Computed values

formula & space group & system & theory & remark & result & experimental value \\
\hline
rutile GeO$_2$ & P4$_2$/mnm & missing germanium atom & HSE & - & (1+/2+) thermodynamic transition level above the valence band edge 0.21 eV; (1+/2+) thermodynamic transition level below the conduction band edge 3.52 eV & - \\
chalcopyrite BeSnAs$_2$ & I$\bar{4}$2d & hydrogen interstitial & HSE & - & (1-/1+) thermodynamic transition level above the valence band edge 0.86 eV; (1-/1+) thermodynamic transition level below the conduction band edge 0.47 eV & - \\
m-ZrO$_2$ & - & complex of zirconium-site strontium and oxygen-site nitrogen & r²SCAN & - & (2+/3+) thermodynamic transition level above the valence band edge 0.60 eV; (3-/1-) thermodynamic transition level above the valence band edge 1.80 eV & - \\
ordered ZnSnAs$_{0.5}$P$_{1.5}$ & C2 & - & r²SCAN & - & hole polaron effective mass 0.40 m_0 & - \\
RbCuZrSe3 & Cmcm & on the r2SCAN+rVV10 structure & G0W0@r2SCAN, plus r2SCAN's shift by spin-orbit coupling & - & calculated minimum direct energy gap 1.13 eV & band gap 0.95 eV (diffuse reflectance) \\
ordered Ba$_{1.5}$Sr$_{1.5}$SbN & P6$_3$/mmc & barium-site lanthanum, optimal growth conditions for forming the defect & r2SCAN+rVV10 with HSE06 band edges & further charges may be stable & formation energy with the Fermi level at midgap -0.16 eV & - \\
Sr5IrSnN2 & P4/mmm & - & r2SCAN+rVV10 & - & principal component of the electric field gradient at the iridium site -71.6 ×10²¹ V/m²; asymmetry parameter of the electric field gradient at Ir 0.00; size of the Ir NMR quadrupolar coupling C$_Q$ 1414 MHz; max. NQR freq. (Ir) 707 MHz & - \\
ordered Bi$_2$Te$_{1.5}$Se$_{1.5}$ & Cm & mobile electrons & HSE06+SOC & - & Seebeck coefficient α for a doping density of 1e+18/cm³ at 900 K -31 μV/K & - \\
ω-WB$_2$ & - & - & r²SCAN & - & directionally averaged linear thermal expansion coefficient α$_L$ at 100 K 1.8 ×10⁻⁶ K⁻¹; directionally averaged linear thermal expansion coefficient α$_L$ at 200 K 3.5 ×10⁻⁶ K⁻¹; directionally averaged linear thermal expansion coefficient α$_L$ at 300 K 4.8 ×10⁻⁶ K⁻¹; directionally averaged linear thermal expansion coefficient α$_L$ at 400 K 5.6 ×10⁻⁶ K⁻¹; directionally averaged linear thermal expansion coefficient α$_L$ at 500 K 6.1 ×10⁻⁶ K⁻¹; directionally averaged linear thermal expansion coefficient α$_L$ at 700 K 6.6 ×10⁻⁶ K⁻¹ & linear thermal expansion coefficient 4.2 10⁻⁶/K (along c, 300 K, high-temperature X-ray powder diffraction) \\
Ba$_8$PdSn$_2$ & C2/m & - & r²SCAN & - & principal component of the electric field gradient at the palladium site 2.81 ×10²¹ V/m²; asymmetry parameter of the electric field gradient at Pd 0.62; size of the Pd NMR quadrupolar coupling C$_Q$ 44.8 MHz; max. NQR freq. (Pd) 12.6 MHz; principal component of the electric field gradient at the tin site 6.11 ×10²¹ V/m²; asymmetry parameter of the electric field gradient at Sn 0.80 & - \\
Bi$_{12}$TiO$_{20}$ & I23 & titanium-site manganese, optimal growth conditions for forming the defect & r2SCAN with HSE06 band edges & - & ΔE$_f$(q = 0) with the Fermi energy at the VBM 0.62 eV & - \\
Cu$_3$NiO$_6$ & Cmmm & - & HSE & - & largest absolute integrated magnetization in any Cu atomic sphere 1.09 μ_B; largest absolute integrated magnetization in any Ni atomic sphere 1.08 μ_B; largest absolute integrated magnetization in any O atomic sphere 0.39 μ_B & - \\